Computed values

[DFT-PBEsol] NaCl-type cuprous chloride (remark: doubtful): bulk modulus K = 75 GPa [experimental value: CuCl (F-43m): bulk modulus 38.1 GPa (powder, high-pressure neutron diffraction)]
[HSE06+D3(BJ)] InCu7O4 [C2/m, #12], (001) biaxial strain, ε = -2%: theoretical lowest direct bandgap = 1.291 eV
[MACE-MPA-0 (machine-learned potential)] Hf4CoCu [C2/m], +1.5% uniaxial strain along [010]: cell volume per atom = 18.4 A^3/atom
[DFT-PBEsol] CaAgScN2 [R3m]: heat of formation = -0.59 eV atom⁻¹